First-principles data

η-AuSn4 [Ccce], +2% uniaxial strain along [010] | PET-MAD-S 1.6 (machine-learned potential) | cell volume per atom: 25.8 Å^3/atom; vs measured: unstrained AuSn4 (Aea2): volume = 24.84 Å³/atom (diffraction)
CuPSiTi [P4/nmm, tetragonal], with the lattice vectors of ZrCuSiP | r²SCAN | mean nearest-neighbour (NN) spacing: 2.543 angstrom | Ti-site bond length averaged over the 12 nearest neighbours: 2.889 angstrom
PbCdSTe [R3m], -3% biaxial strain in the (0001) plane | GGA-PBEsol | cell volume per atom: 25.5 Å^3/atom
GeO$_{6}$Sc$_{2}$Zn [P-3m1, trigonal] | SevenNet-l3i5+D3(BJ) (machine-learned potential) | cell volume per atom: 12.1 Å^3/atom
Pd$_{2}$S$_{3}$ [R-3m, rhombohedral] | r2SCAN+rVV10 | E$_{f}$: -0.30 eV atom⁻¹
CO2 [Pbcn] | rev-vdW-DF2 | cell volume per atom: 14.6 Å^3/atom; vs measured: CO2 (Pa-3): volume = 14.82 Å³/atom (150 K, diffraction)
Ga$_{3}$Ir$_{2}$Mg$_{2}$ [C2/m, monoclinic], (001) biaxial strain, ε = +2.4% | GGA-PBEsol | DOS near E$_{F}$ (about ±0.2 eV): 0.399 states/eV per atom | average in-plane stress (tensile positive): 3.062 GPa
Li2Ti7Nb6O30 [P3] | SCAN+rVV10 (remark: doubtful) | average electron effective mass: 1.97 m₀
Mn$_{3}$Sn [P6$_{3}$/mmc, hexagonal], pressurized to 2 GPa | HSE | DOS near E$_{F}$ (about ±0.2 eV): 0.391 states/eV per atom | spin polarisation of the electronic states near the Fermi level: -29.80 % | maximum atom-resolved spin moment: 3.548 μB; vs measured: Mn3Sn (P63/mmc) at ambient pressure: ordered moment = 3 μB (for Mn, by neutron diffraction)
SrSi2-type BaSi$_{2}$, pressurized to 4.5 GPa | HSE | cell parameter a: 6.563 angstrom | D$_{calc}$: 4.547 g/cm³ | mean nearest-neighbour (NN) spacing: 2.693 angstrom | distance from barium to the closest atom in its first coordination shell: 3.301 angstrom | maximum distance from Ba to its first-shell neighbors: 3.336 angstrom | relative change in volume ΔV/V$_{0}$: -6.475 %; vs measured: BaSi2 (P4332) at ambient pressure: a = 6.715 Å; BaSi2 (orthorhombic BaSi2 type, Pnma) at ambient pressure: density = 3.54 g/cm³
Hg2MgZnSe4 [Aem2] | HSE | computed band gap: 1.17 eV
C3F6 [P-1], at 4 GPa | rVV10 | cell volume per atom: 10.4 Å^3/atom
AgCuGeHgTe$_{4}$ [P1, triclinic] | N12 (remark: doubtful: it includes the strain energy of another functional's geometry) | total-energy difference E − E(ordered I-4): 30.18 meV/atom
Al$_{4}$Ga$_{3}$InN$_{8}$ [P3m1, trigonal], under uniaxial strain of +2.25% in the [0001] direction | HSE | computed lowest direct band-gap energy E$_{dir}$: 2.377 eV | hole conductivity effective mass (directional harmonic mean): 0.781 m₀ | E$_{strained}$ − E$_{unstrained}$: 6.313 meV/atom | uniaxial tensile stress (negative in compression): 8.034 GPa
AlGaLaZn$_{2}$ [Imm2, orthorhombic], (001) biaxial strain, ε = +0.5% | r²SCAN | cell parameter a: 4.265 angstrom | b-axis length: 4.282 angstrom | unit-cell parameter c: 10.78 angstrom | D$_{calc}$: 6.180 g/cm³ | mean nearest-neighbour (NN) spacing: 2.667 angstrom | distance from aluminum to the closest atom in its first coordination shell: 2.557 angstrom
ScAl6BP8 [P3m1] | HISS+SOC | computed lowest direct band-gap energy E$_{dir}$: 1.834 eV
C$_{5}$HfTi$_{3}$W [R3m, rhombohedral] | PET-MAD-S 1.6 (machine-learned potential) | lowest ω$_{opt}$(Γ) (< 0 if imaginary): 63.84 1/cm
CoNb$_{4}$ [Ibam, orthorhombic], with the lattice vectors of Zr$_{4}$Co | HLE17 | computed band gap: 0.00 eV
C18H4Cl4As4S4 [P-1] | rVV10 | computed band gap: 0.78 eV
Mo$_{2}$Se$_{6}$W [P-6m2, hexagonal] | r²SCAN | hole conductivity effective mass (directional harmonic mean): 1.155 m₀
FeNb$_{2}$O$_{9}$Pb$_{3}$ [P-3m1, trigonal], with the lattice vectors of Ba$_{3}$FeNb$_{2}$O$_{9}$ | PBEsol+DMFT | largest long-lived d-shell local moment in the paramagnetic state: 3.823 μB | maximum instantaneous local moment of a d shell: 3.854 μB
C$_{8}$H$_{7}$SbTe$_{2}$ [P2$_{1}$, monoclinic] | LDA (remark: doubtful: it includes the strain energy of another functional's geometry) | E$_{f}$: 0.28 eV atom⁻¹
Ga4AlP5 [I-4m2], at 6 GPa | TASK | median of the optical transition energies: 5.867 eV
Ga6NP5 [P3m1], +1% biaxial strain in the (0001) plane | SCAN+rVV10 | cell volume per atom: 18.9 Å^3/atom
CTe$_{2}$ [P4$_{2}$/mnm, tetragonal] | r2SCAN+D3(BJ) (remark: doubtful: two programs disagree under rVV10) | hole conductivity effective mass (directional harmonic mean): 0.813 m₀
CrSi$_{6}$V$_{2}$ [C222, orthorhombic] | TPSS | DOS near E$_{F}$ (about ±0.2 eV): 0.573 states/eV per atom
BrLaO$_{2}$Pb [I4mm, tetragonal] | PBEsol+D3 (remark: doubtful: it includes the strain energy of another functional's geometry) | E$_{f}$: -2.37 eV atom⁻¹
Ag$_{2}$BaInSe$_{4}$ [I-42m, tetragonal] | r²SCAN | cell volume per atom: 27.4 Å^3/atom
infinite-layer CaCuO$_{2}$, +1.8% [001]/[100] shear strain | BLYP | DOS near E$_{F}$ (about ±0.2 eV): 0.191 states/eV per atom | average Fermi velocity: 6.382 10⁵ m/s | E$_{strained}$ − E$_{unstrained}$: 0.418 meV/atom | σ$_{shear}$: 0.588 GPa
CsKMgPb [P21/m] | HSE (remark: doubtful: it includes the strain energy of another functional's geometry) | E$_{f}$: -0.17 eV atom⁻¹
BeCdSe$_{4}$Ti [I-4, tetragonal] | r²SCAN | absorption edge at α = 10 μm⁻¹: 2.177 eV | reflectivity R(λ = 589 nm): 32.62 % | real part of the complex refractive index at 589 nm: 3.639 | k (589 nm): 0.283 | real part of the complex refractive index at 193 nm: 1.951 | k (193 nm): 0.986
Pd$_{7}$Ta [Fm-3m, cubic] | SevenNet-0 (machine-learned potential) (remark: without LO-TO splitting) | ω$_{max}$(Γ): 196 1/cm